Simulation summary

Q: What does DFT-r2SCAN give for Tl2SnCl6 (Fm-3m, No. 225) ((001)-plane biaxial strain: -3.6%)?
A: The mean atomic volume is 26.9 Å3/atom.
Experimentally, unstrained Tl2SnCl6 (Fm-3m) has a volume of 27.53 Å³/atom (diffraction).

Q: What does MACE-MPA-0+D3(BJ) (machine-learned potential) give for BiNbO4 (Cmmm) (at 4 GPa)?
A: The mean atomic volume is 14.1 Å3/atom.
Measurements on BiNbO4 (P-1) at ambient pressure find a volume of 13.55 Å³/atom (diffraction).

Task: estimate the DFT-PBE result for HfNb4C5 (R-3m) (+1.2% biaxial strain in the (0001) plane).
Answer: mean atomic volume 11.7 Å3/atom

Q: What does optB88-vdW give for VWC2 (Pmm2, No. 25)?
A: The mean atomic volume is 10.0 Å3/atom.

Q: What does MACE-MPA-0 (machine-learned potential) give for SrFe2PbO6 (P4/mmm, No. 123) (at a pressure of 4 GPa)?
A: The mean atomic volume is 12.0 Å3/atom.

Q: What does rigid-ion Morse (force field) give for SnGeO4 (P2_1/c, No. 14) ((001)-plane biaxial strain: +0.8%)?
A: The mean atomic volume is 10.1 Å3/atom.

Q: What does MACE-MPA-0 (machine-learned potential) give for Pb2CGe (P63mc) (+2.4% uniaxial strain along [1-100])?
A: The mean atomic volume is 25.2 Å3/atom.

Q: What does DFT-r2SCAN give for MgZnO2 (Pm, No. 6)?
A: The mean atomic volume is 11.8 Å3/atom.